DFT results

* Sr2ScPaO6 (P2_1/c, no. 14): GGA-PBE volume 14.8 Å³ per atom
* Ca2TiS4 (Cmmm, no. 65): r²SCAN volume 24.0 Å³ per atom
* NaCuHfSe3 (Pnma, no. 62): r²SCAN+rVV10 volume 21.7 Å³ per atom; vs lab value: volume 22.00 Å³/atom (diffraction)
* Al2(HPO4)(H2PO4)(PO4) (P1, no. 1): r²SCAN volume 13.1 Å³ per atom
* vulcanite CuTe (Pmmn): r²SCAN volume 24.1 Å³ per atom; vs lab value: volume 21.37 Å³/atom (diffraction)
* LiTlAs2O6 (P-3): r²SCAN+rVV10 volume 12.5 Å³ per atom
* Ca2AuSb (Cmcm): r²SCAN+rVV10 volume 29.6 Å³ per atom
* Rb4BiBr3 (I41/acd): r²SCAN+rVV10 volume 41.1 Å³ per atom
* YPoCl (Pmmn): r²SCAN+rVV10 volume 34.4 Å³ per atom
* Cs2Hg6S7 (P4_2nm, no. 102): r²SCAN+rVV10 volume 28.3 Å³ per atom; vs lab value: volume 27.62 Å³/atom (215 K, diffraction)
* As2O3 (P2_1/c, no. 14): GGA-PBE volume 19.0 Å³ per atom; vs lab value: volume 16.56 Å³/atom (diffraction)
* TaRh2 (Pnma): GGA-PBE volume 15.3 Å³ per atom
* WRe2C (P3m1, no. 156): r²SCAN volume 12.7 Å³ per atom
* Li2CrCl4 (C2/m): r²SCAN+U volume 19.9 Å³ per atom; vs lab value: Li2CrCl4 (C2/c): volume 20.39 Å³/atom (diffraction)
* OsSBr7 (P1, no. 1): r²SCAN+rVV10 volume 30.4 Å³ per atom
* BeAs2 (I41/amd): r²SCAN volume 18.8 Å³ per atom
* Ac2PtPb (Fm-3m, no. 225): r²SCAN volume 31.5 Å³ per atom
* BOF (P63): r²SCAN+rVV10 volume 9.6 Å³ per atom
* BaAgTlC3S2 (P-3m1, no. 164): r²SCAN+rVV10 volume 21.1 Å³ per atom
* BeZrTe (R-3m): rev-vdW-DF2 volume 21.1 Å³ per atom
* V3N2 (R-3, no. 148): GGA-PBE volume 10.0 Å³ per atom
* RbBa2Ta3O10 (I4mm, no. 107): r²SCAN volume 15.1 Å³ per atom
* LiNbB3 (R-3m, no. 166): r²SCAN volume 10.5 Å³ per atom
* Ca2Ge2Si (I41/amd): r²SCAN volume 22.6 Å³ per atom
* ordered Cs0.5Na0.25Li0.25Se (I-42m, no. 121): r²SCAN volume 34.9 Å³ per atom
* Sc3SnO (Pm-3m, no. 221): GGA-PBE volume 17.6 Å³ per atom
* AgAuF6 (R-3, no. 148): r²SCAN volume 16.9 Å³ per atom
* TaMn2Pt3Sb3 (Imm2): r²SCAN volume 20.4 Å³ per atom
* KRuCl6 (F-43m, no. 216): r²SCAN+rVV10 volume 27.8 Å³ per atom
* Mn2Ni6H (P4/mmm, no. 123): r²SCAN volume 10.2 Å³ per atom
* KNO (P21/c): r²SCANh volume 15.6 Å³ per atom
* BiTeCl (P3m1, no. 156): r²SCAN+D4 volume 33.5 Å³ per atom